As₂OS₂ [P1, No. 1] by r2SCAN+D3(BJ) → mean atomic volume 20.7 Å3/atom
Zr₅Ga [P4/mmm, No. 123] by r2SCAN+SOC → mean atomic volume 21.9 Å3/atom
Ta2N [P-31m] by hybrid DFT (HSE06) → mean atomic volume 13.2 Å3/atom
CaCu₂GaSi [I4mm, No. 107] by DFT (PBEsol) → mean atomic volume 16.5 Å3/atom
Ba2Ag5AsSe5S [Cm] by SevenNet-0 (machine-learned potential) → mean atomic volume 25.7 Å3/atom
Mg4Al3GaAs4O4 [P1] by DFT (r2SCAN) → mean atomic volume 16.7 Å3/atom
Hf₂CrN₃ [Immm, No. 71], -1.5% biaxial strain in the (001) plane by DFT (PBEsol) → mean atomic volume 10.4 Å3/atom
Ag₄O₃ [I4₁/amd, No. 141] by DFT (PBEsol) → mean atomic volume 15.8 Å3/atom
CaMgAl [P4/nmm, No. 129], at 2 GPa by DFT (PBEsol) → mean atomic volume 24.4 Å3/atom
ScLaInSn [F4̄3m, No. 216] by BEEF-vdW → mean atomic volume 27.4 Å3/atom
CaNiSi2 [C2/m] by hybrid DFT (HSE06) → mean atomic volume 17.5 Å3/atom
ZrTaAg [P4/nmm] by HSEsol → mean atomic volume 18.7 Å3/atom
Ta₆CN₅ [P3̄1m, No. 162] by rSCAN → mean atomic volume 10.7 Å3/atom
CrMn₂Ni [P4/mmm, No. 123], +0.75% uniaxial strain along [100] by PET-OMat-S (machine-learned potential) → mean atomic volume 12.2 Å3/atom
rubidium hydroselenide [P1̄, No. 2] by MACE-MPA-0 (machine-learned potential) → mean atomic volume 29.4 Å3/atom
MgCd2SeSTe [Cm], +3% biaxial strain in the (001) plane by DFT (PBEsol) → mean atomic volume 28.8 Å3/atom
Ir2AlSi [Fm-3m] by SevenNet-l3i5 (machine-learned potential) → mean atomic volume 13.7 Å3/atom
Ga₂B₃As₃Sb₂ [Imm2, No. 44], at 16 GPa by DFT (PBEsol) → mean atomic volume 16.3 Å3/atom
zirconium disulphide [Fd3̄m, No. 227] by hybrid DFT (HSE06) → mean atomic volume 23.8 Å3/atom
Mg₆TiO₈ [Fm3̄m, No. 225] by DFT (r2SCAN) → mean atomic volume 10.0 Å3/atom
Sc₃Si₂ [P4/mbm, No. 127] by HISS → mean atomic volume 19.2 Å3/atom
BaPbHf2O6 [Imm2] by DFT (r2SCAN) → mean atomic volume 14.3 Å3/atom
Na2LaYTe4 [P2/m] by DFT-LDA → mean atomic volume 30.7 Å3/atom
CaMgZn₂Al [I4̄m2, No. 119], -1.5% biaxial strain in the (001) plane by DFT (PBEsol) → mean atomic volume 20.0 Å3/atom
SrAgO₂ [P4/mmm, No. 123] by optPBE-vdW → mean atomic volume 15.4 Å3/atom
CuYGeS₄ [I4̄, No. 82] by DFT (PBEsol) → mean atomic volume 20.3 Å3/atom
Ca2BiSbO6 [R-3] by SCAN+rVV10 → mean atomic volume 14.0 Å3/atom
In₂Ga₃AsP₄ [Imm2, No. 44] by DFT (PBEsol) → mean atomic volume 22.6 Å3/atom
YZrZnCd [I4/mmm, No. 139] by PET-MAD-S 1.6 (machine-learned potential) → mean atomic volume 22.1 Å3/atom
TlNaCdSnS₄ [I4̄, No. 82] by MS0 → mean atomic volume 27.3 Å3/atom
Sc₄As₃S [Cmmm, No. 65] by DFT (PBEsol) → mean atomic volume 19.1 Å3/atom
silicon(IV) oxide [Pna2₁, No. 33] by DFT (PBEsol) → mean atomic volume 15.2 Å3/atom; vs measured: SiO2 (P3221): volume = 12.56 Å³/atom (diffraction)